{"compound": "Hg₄SeTe₃", "space_group": "Pmm2", "method": "PBEsol", "cell length a [angstrom]": 4.547, "b lattice parameter [angstrom]": 9.105, "cell parameter along the c axis [angstrom]": 6.404, "D_calc [g/cm3]": 7.917, "average nearest-neighbor distance ⟨d_NN⟩ [angstrom]": 2.746, "mean interatomic distance between tellurium and its 4 nearest neighbouring atoms [angstrom]": 2.814}
{"compound": "stannite-type ZnCu₂GeSe₄", "system": "Cu-site Pb, 1 of 8 replaced", "method": "PBEsol", "cell length a [angstrom]": 5.651, "cell parameter along the c axis [angstrom]": 11.31, "average distance from the dopant site to its 4 nearest neighbors [angstrom]": 2.842, "relative variation of the volume per atom [%]": 5.214}
{"compound": "TaWMo2P4", "space_group": "Pmm2", "system": "As substituting for P (next to 2 Mo and 4 W), under -0.8% of biaxial strain in the (001) plane (on the ordered crystal's own axes), 25% As", "method": "PBE", "electronic density of states near the Fermi level (within about 0.4 eV) [states/eV per atom]": 0.381}
{"compound": "BiSbSeTe₂", "space_group": "R3m", "method": "HSE06", "calculated E_gap [eV]": 0.47}
{"compound": "(0 1 0)-oriented Zn₅S₂Se₂Te surface", "space_group": "Imm2", "system": "8.0 Å thick", "method": "PBEsol", "E_vac − E_VBM [eV]": 5.24}
{"compound": "MoSeTe", "space_group": "P6₃mc", "method": "HSE06@PBE", "calculated E_gap [eV]": 1.04}
{"compound": "Ga2NAs", "space_group": "P3m1", "system": "(11-20) surface, 3.6 Å film", "method": "PBEsol", "conduction band minimum below the vacuum level [eV]": 3.29}
{"compound": "zinc blende AlAs", "system": "neutral Al antisite on the As site, supercell size: 54 atoms", "method": "PBE0", "remark": "doubtful", "calculated widest gap in the density of states around E_F [eV]": 0.902, "net spin magnetic moment per cell [μB]": 2, "experimental value": "undoped AlAs (F-43m): band gap 2.16 eV"}